Benchmark for xenotime TbPO4

Volume
- measured: 12.19 Å³/atom (diffraction)
- measured: 12.13 Å³/atom (diffraction)
- calculated, rVV10: 12.43 Å³/atom
- calculated, DFT-PBEsol: 12.01 Å³/atom
- calculated, DFT-PBE: 12.43 Å³/atom
- calculated, AM05: 12.06 Å³/atom
- calculated, LAK: 12.23 Å³/atom
- calculated, BEEF-vdW: 12.5 Å³/atom
- calculated, RPBE: 12.83 Å³/atom
- calculated, DFT-r2SCAN: 12.07 Å³/atom
- calculated, DFT (LDA): 11.65 Å³/atom
- calculated, DFT-HSE06: 12.12 Å³/atom
- calculated, PBE0: 12.11 Å³/atom
- calculated, r2SCAN+rVV10: 11.96 Å³/atom
- calculated, rev-vdW-DF2: 12.16 Å³/atom
- calculated, HSE06+D3: 11.85 Å³/atom